Computed values

Calculations on CaZnC2O6 (space group I-42d) with r²SCAN yield a calculated Eg (direct) of 4.92 eV.
Calculations on TlGa(SeO4)2 (space group P321) with DD-r2SCANH with spin-orbit coupling yield an excess of the smallest direct bandgap over the fundamental bandgap at the DD-r2SCANH level of 0.60 eV.
With PBEsol, we obtain for CsCl-type CsBr (space group Pm-3m) a volume of 38.2 Å³ per atom.
Calculations on PbFe2O4 (space group R-3) with r2SCAN+U yield a calculated Eg (direct) of 3.24 eV.
Calculations on V3Co (space group Pm-3n) with r²SCAN yield a volume of 12.3 Å³ per atom.
With r²SCAN, we obtain for Li2Si2O5 (space group C2221) a volume of 12.6 Å³ per atom. Experiment gives Li2Si2O5 (Ccc2) a volume of 11.23 Å³/atom (293 K, diffraction).
Calculations on ZrNbN3 (zirconium niobium nitride) (space group R-3) with r²SCAN yield a r2SCAN electronic dielectric constant of 11.21.
Calculations on Zr3Rh2IrBi3 (space group Imm2) with r2SCAN+D4 yield a volume of 21.9 Å³ per atom.
Calculations on PbAu2Se2 (space group I41/amd) with r2SCAN+rVV10 yield a calculated band gap Eg of 1.01 eV.
Calculations on MgK4Te3O12 (space group R-3m) with r²SCAN yield a volume of 14.4 Å³ per atom.
With r2SCAN+rVV10, we obtain for Cs2I3 (cesium iodide) (space group P4/mmm) a calculated density of 4.33 g/cc, an energy above the convex hull of competing phases of 42 meV atom⁻¹ and an E_coh per atom of 2.60 eV per atom.
With r²SCAN, we obtain for Li2Mn2Hg13O3 (lithium manganese mercury oxide) (space group P2/m) a largest atomic magnetic moment of 3.98 Bohr magnetons, a magnetisation μ0M of 0.00 T, an abs((N_↑ − N_↓)/(N_↑ + N_↓)) at EF of 1 % and a lowest energy among non-FM spin configurations, referenced to FM of -48 meV per magnetic atom.
Calculations on Na2Se (space group P4/nmm) (no spin) with PBE yield a calculated density of 2.75 g/cc and an E_coh per atom of 2.60 eV per atom. In the lab, Na2Se (CaF2 type, Fm-3m) shows a density of 2.58 g/cm³. In the lab, Na2Se (Fm-3m) shows a cohesive energy of 2.72 eV per atom (heats of formation).
Calculations on Y3Pb intermetallic (space group Pm-3m) with r²SCAN yield a volume of 29.5 Å³ per atom.
With HSE06, we obtain for B2O2NH (space group P2_1) a calculated Eg (direct) of 9.62 eV and a calculated density of 2.99 g/cc.
Calculations on magnesium tetraphosphide (MgP4) (space group P4_12_12) with r²SCAN yield a volume of 19.7 Å³ per atom. As measured, MgP4 (P21/c) has a volume of 19.46 Å³/atom (diffraction).